We ran r2SCAN on Ti₄Mo₃Pt in Pmmm and found that its mean Bader basin volume (Ti) is 10.1 Å³, its mean Bader basin volume (Mo) is 20.4 Å³ and its mean Bader basin volume (Pt) is 23.0 Å³.
We ran r2SCAN+U on Li₂VF₅ in C2/c and found that its formation energy is -3.2 eV per atom.
When Y₆Sn₂BiTe₃ in C2/m is calculated with r2SCAN+rVV10, the states at Fermi level with spin-orbit coupling is 0.21 per eV per atom.
We ran r2SCAN+rVV10 on CsAuNpS3 in Cmcm and found that its nearest neighbours (Au–S) is 2.41 Å, its nearest neighbours (Np–S) is 2.72 Å and its nearest neighbours (Cs–S) is 3.50 Å.
When TiV₂Co in Immm is calculated with r2SCAN, the wavelength (dip in reflectance) is 440 nm and the reflectance (dip in reflectance) is 55 %.
When gadolinium fluorosulfide in P4/nmm is calculated with HSE06, the calculated band gap is 2.2 eV. In experiments on it, the band gap is 2.53 eV (optical absorption edge).
We ran r2SCAN on Ta5Ge3B in P63/mcm (remark: metallic, and in good metals electrons carry most of the heat) and found that its bulk over shear modulus is 1.77, its longitudinal sound speed is 5.26 km/s, its transverse sound speed is 2.98 km/s, its mean sound speed is 3.32 km/s, its Debye temperature is 399 K and its minimum lattice thermal conductivity is 1.0 W/(m K).
When Ag₇In₂Ga₂ in C2/m is calculated with r2SCAN, the field gradient Vzz (In) is -12.1 ×10²¹ V/m², the field gradient's asymmetry (In) is 0.09, the quadrupole coupling size (In) is 226 MHz, the highest NQR line (In) is 37.7 MHz, the field gradient Vzz (Ga) is -12.4 ×10²¹ V/m² and the field gradient's asymmetry (Ga) is 0.14.